Computed values

ordered Sn0.25Si0.125Ge0.625 (space group Cm) was studied in r²SCAN (remark: without LO-TO splitting), where its highest optical phonon frequency at Γ equals 378 cm-1.
MnCo2Ge (space group Fm-3m) (-4.5% biaxial strain in the (001) plane, other dimensions held) was studied in PBEsol (remark: without LO-TO splitting), where its highest optical phonon frequency at Γ equals 331 cm-1.
Within PBEsol, silver tantalate (space group R-3) (remark: without LO-TO splitting) is found to have a highest optical phonon frequency at Γ of 753 cm-1.
Ca2Pd3Al (space group R-3m) was studied in r²SCAN (remark: without LO-TO splitting), where its highest optical phonon frequency at Γ equals 289 cm-1.
Within PBEsol, HfTaV4 (space group F-43m) (remark: without LO-TO splitting) is found to have a highest optical phonon frequency at Γ of 321 cm-1.
ordered GaTe0.5S0.5 (space group P-3m1) (strained +6.75% in shear between [1-100] and [0001]) was studied in HSE06+D3 (remark: without LO-TO splitting), where its highest optical phonon frequency at Γ equals 318 cm-1.
Ca2InO3F (space group P4/nmm) was studied in HISS (remark: without LO-TO splitting), where its highest optical phonon frequency at Γ equals 722 cm-1.
In2SbBi (space group I-42d) was studied in GAM (remark: without LO-TO splitting), where its highest optical phonon frequency at Γ equals 144 cm-1.
Within PET-OMAD-S (machine-learned potential), ScZr3C (space group Pm-3m) (remark: without LO-TO splitting) is found to have a highest optical phonon frequency at Γ of 541 cm-1.
Within HSE06+D3, nitrogen(IV) oxide (space group Im-3) (remark: without LO-TO splitting) is found to have a highest optical phonon frequency at Γ of 1935 cm-1. In the lab, NO2 (Im-3) shows a highest zone-centre phonon of 1724 cm⁻¹ (Raman).
NaBaAs (space group P6_3/mmc) was studied in optPBE-vdW (remark: without LO-TO splitting), where its highest optical phonon frequency at Γ equals 167 cm-1.
AuCdGaTe3 (space group Cm) was studied in MACE-MPA-0 (machine-learned potential) (remark: without LO-TO splitting), where its highest optical phonon frequency at Γ equals 185 cm-1.